DFT results

Q: What does PET-OMAD-S (machine-learned potential) give for PbTiO$_3$ (lead titanium oxide) in P2$_1$/m (-3% biaxial strain in the (100) plane)?
A: The average volume per atom is 14.8 Å3/atom.
As measured, unstrained PbTiO3 (P4mm) has a volume of 12.66 Å³/atom (90 K, diffraction).

Task: estimate the PET-MAD-S 1.6 (machine-learned potential) result for FrAsN$_2$ in Fd-3m (remark: without LO-TO splitting).
Answer: maximum zone-center phonon frequency (no LO-TO splitting) 992 1/cm